Task: estimate the r2SCAN+rVV10, for the best-conducting or the mean polarisation result for Pt2SrSi2 (P4/nmm) (remark: above a zero of ε1 at 2.71 eV that is too damped to count).
Answer: lowest plasmon energy (best-conducting or mean polarization) 16.73 eV

Task: estimate the r2SCAN result for La2Ir3Pt (R-3m).
Answer: mass density 15.12 g/cc, energy of cohesion 6.69 eV/atom and DOS at E_F 0.627 per eV per atom

Q: What does r2SCAN+rVV10 give for ScPS4 (P-1)?
A: The ε_s is 8.7.

Q: What does HSE06 give for BC6N (P2221)?
A: The calculated E_g is 4.39 eV.

Q: What does r2SCAN give for Al3BeZrSc (R-3m) (remark: the magnetic order is undecided)?
A: The largest atomic magnetic moment is 0.08 μB, the saturation magnetisation μ_0M_s is 0.03 T, the absolute DOS spin polarization at E_F is 14 % and the lowest energy among non-FM spin configurations, referenced to FM is 0.0 meV per magnetic atom.

Task: estimate the G0W0@r2SCAN result for TaTiAlO6 (P-421m).
Answer: calculated G₀W₀ quasiparticle gap to which the spectrum is aligned 4.27 eV and quasi-particle gap from single-shot GW 4.27 eV

In experiments on Sb2Te3 (R-3m), the volume is 31.24 Å³/atom (diffraction).
Q: What does r2SCAN+D4 give for antimony(III) telluride (P-3m1)?
A: The average volume per atom is 33.6 Å³/atom.

Task: estimate the PBE result for Sc3P (Pnma).
Answer: calculated E_g 0.00 eV

Task: estimate the r2SCAN result for Ac2ZnO4 (Cmce).
Answer: vertical energy spacing from the valence band edge to the next band below 1.60 eV, minimum CB to CB+1 separation ΔE_min around the CBM 1.09 eV and minimum energy spacing between the highest and second-highest valence bands near the band edge 1.51 eV

Q: What does r2SCAN+rVV10 give for PbBa3S4 (Pm-3m)?
A: The electron density-of-states effective mass is 0.92 m₀, the minimum directional electron effective mass is 0.26 m₀, the effective electron mass m_n* in the direction of largest mass is 0.26 m₀, the energy of the next band above the CBM at the same k-point, relative to the CBM is 0.00 eV, the valence-band DOS effective mass is 0.28 m₀ and the m_h* along the lightest direction is 0.31 m₀.

Q: What does scattering in proportion to the density of states in r2SCAN with spin-orbit coupling give for MgSrSbH (P3m1) (temperature: 600, doping: 20)?
A: The n-type Seebeck coefficient S (n = 10²⁰ cm⁻³, T = 600 K, scattering rate ∝ DOS) is -160 uV/K and the p-type Seebeck coefficient S (10²⁰ cm⁻³, 600 K, DOS-proportional scattering) is 82 uV/K.

Task: estimate the r2SCAN result for PtTi2Sc (P42/mmc).
Answer: E_form -0.60 eV/atom

Task: estimate the r2SCAN+D4 result for HfZrN2I2 (Pmm2).
Answer: mass density 6.26 g/cc and energy relative to competing phases 1 meV atom⁻¹

When Sn2S3 (Pnma) is measured, the density is 4.806 g/cm³ (ottemannite, calculated from X-ray cell).
Task: estimate the HSE06+D3 result for ottemannite tin sesquisulfide (Pnma).
Answer: calculated smallest direct band-gap energy E_g,dir 1.06 eV, mass density 4.98 g/cc and energy relative to competing phases 2 meV atom⁻¹

Task: estimate the r2SCAN result for NiTa4B (P4/mcc).
Answer: calculated E_g 0.00 eV

Q: What does r2SCAN give for Hg3Bi2Se2Cl8 (C2/m)?
A: The E_form is -0.90 eV/atom.

Q: What does HSE06, of the electrons alone, at long wavelengths give for AuYO2 (R-3m)?
A: The birefringence is 0.111 and the refractive index is 2.176.

Q: What does PBEsol with the coupling to phonons give for RuReNb2 (Fm-3m)?
A: The γ is 14.51 mJ/(mol K²).

Q: What does r2SCAN give for AuBaH3 (Pm-3m)?
A: The mass density is 8.28 g/cc, the energy of cohesion is 2.87 eV/atom and the DOS at E_F is 0.147 per eV per atom.

Q: What does a learned potential, quasi-harmonic to first order, on a structure that the potential relaxed and DFT didn't give for Ni6Co6LaB6 (R-3m)?
A: The thermal expansion coefficient along the c axis at 300 K from a machine-learned potential is 7.1 ppm/°C.

Q: What does r2SCAN give for rock-salt yttrium monocarbide?
A: The average volume per atom is 16.5 Å³/atom.

Task: estimate the r2SCAN result for Ga5Sr5Si3H2 (R3m).
Answer: total magnetic moment per atom 0.00 μB per atom

Q: What does r2SCAN+D4 give for TeO2 (P21/c)?
A: The total magnetic moment per atom is 0.00 μB per atom.

Q: What does DD-RSH-CAM with spin-orbit coupling give for RbCsS (P4/nmm)?
A: The calculated E_g is 4.32 eV.

Q: What does HSE06 give for Ba(N3)2 (I4/mmm)?
A: The total magnetic moment per atom is 0.00 μB per atom.

Q: What does r2SCAN, of the electrons alone, at long wavelengths give for BiPoI (P3m1)?
A: The birefringence is 0.724 and the refractive index is 3.550.

Task: estimate the r2SCAN result for (NH4)2NaAlF6 (Fm-3m).
Answer: total magnetic moment per atom 0.00 μB per atom

Q: What does PBEsol give for NbSiAs (P4/nmm)?
A: The logarithmic average phonon frequency ω_log is 19.9 meV and the λ × mean-squared phonon energy is 105 meV².

Task: estimate the r2SCAN+rVV10 result for Sn8In (Ima2) (no spin).
Answer: E_form 0.08 eV/atom

Task: estimate the r2SCAN, Reuss's bound at 300 K result for MnSr2Si2O7 melilite.
Answer: bulk modulus (Reuss bound) at 300 K calculated with r²SCAN 87.4 GPa

Q: What does PBE give for antiperovskite PbSr3N?
A: The average volume per atom is 29.5 Å³/atom.

Task: estimate the HSE06 result for lead indium niobate (Imm2).
Answer: E_form -1.80 eV/atom